At the DFT-PBE level, hexagonal KSrCO3F (space group #187) (under biaxial strain of +1% in the (11-20) plane) shows an elastic strain energy of 0.605 meV atom⁻¹ and an average in-plane stress (tensile positive) of 0.811 GPa. According to MACE-MPA-0 (machine-learned potential), orthorhombic ZrNbC2 (space group #59) has a volume per atom of 12.2 Å^3/atom. At the CHGNet 0.3.0 (machine-learned potential) level, rhombohedral VHfCN (space group #160) shows a volume per atom of 10.5 Å^3/atom. According to DFT-PBEsol, cubic Na6Se2O8FCl (space group #225) has a K_0 of 40 GPa. According to DFT (r2SCAN), Pd2Si (space group Fm-3m) has a ΔH_f of -0.62 eV per atom. In experiments on Pd2Si (P-62m), the formation enthalpy is -240 kJ/mol (298 K). At the DFT-PBEsol level, TlSe-type TlInS2 shows a calculated smallest direct gap of 0.651 eV. In experiments on TlInS2 (monoclinic layered, C2/c), the smallest direct gap is 2.28 eV (300 K, optical measurements). At the WC level, rhombohedral HgSnCO (space group #160) (sheared by +3.6% between the [1-100] and [0001] axes) shows a minimum optical phonon frequency ω_min at the Γ point (imaginary modes negative) of 35.33 cm⁻¹. According to DFT (r2SCAN), La2ScFeO6 (space group R-3) (at 20 GPa) has a max. atomic spin moment m_s of 4.056 μB. According to PBE+D3, double perovskite Cs2CuBiCl6 (under 4 GPa pressure) has an average electron effective mass of 0.38 m_e. At the DFT-PBEsol level, orthorhombic FeCoPdNi (space group #47) (under biaxial strain of -1.5% in the (100) plane) shows a longest center-to-vertex distance in the Ni coordination polyhedron of 2.567 Å and a perpendicular strain ε_⊥ along the (100) normal of 1.788 %. According to rev-vdW-DF2, orthorhombic WMoSTe3 (space group #26) (under biaxial strain of +2% in the (001) plane) has a lattice constant a of 3.506 Å, a b-axis lattice constant of 6.062 Å, a length of lattice vector c of 13.83 Å, a ρ of 7.851 g/cc, an average nearest-neighbor distance of 2.587 Å and a shortest center-to-vertex distance in the Te coordination polyhedron of 2.725 Å. According to PBE+D3(BJ), MoSTe (space group P3m1) (+0.5% biaxial strain in the (0001) plane) has a D(E) averaged from about 0.4 eV below to about 0.4 eV above E_F of 0.111 states/eV per atom, an elastic strain energy of 0.545 meV atom⁻¹ and an average in-plane stress (tensile positive) of 1.031 GPa. At the rSCAN level, tetragonal BaZn2Ga2 (space group #129) (remark: doubtful: it includes the strain energy of another functional's geometry) shows a ΔH_f of -0.35 eV per atom. At the DFT-PBE level, hcp Cu (under biaxial strain of +1% in the (0001) plane) shows a D(E) averaged from about 0.2 eV below to about 0.2 eV above E_F of 0.325 states/eV per atom, a mean carrier speed at the Fermi energy of 9.907 10⁵ m/s, an elastic strain energy of 2.490 meV atom⁻¹ and an average in-plane stress (tensile positive) of 2.548 GPa. At the DFT-PBE level, Nb2CN (space group P-3m1) (P-3m1 order with 25% unlike pairs) (remark: doubtful: it includes the strain energy of another functional's geometry) shows an energy per atom referenced to the P-3m1-ordered phase with 8% unlike pairs of -23.16 meV atom⁻¹. At the DFT (LDA) level, hexagonal Sb2Te (space group P-3m1) shows a lattice constant a of 4.290 Å, a length of lattice vector c of 17.08 Å, a ρ of 6.791 g/cc and an average nearest-neighbor distance of 2.978 Å. Experimentally, it has a = 4.272, c = 17.633 Å.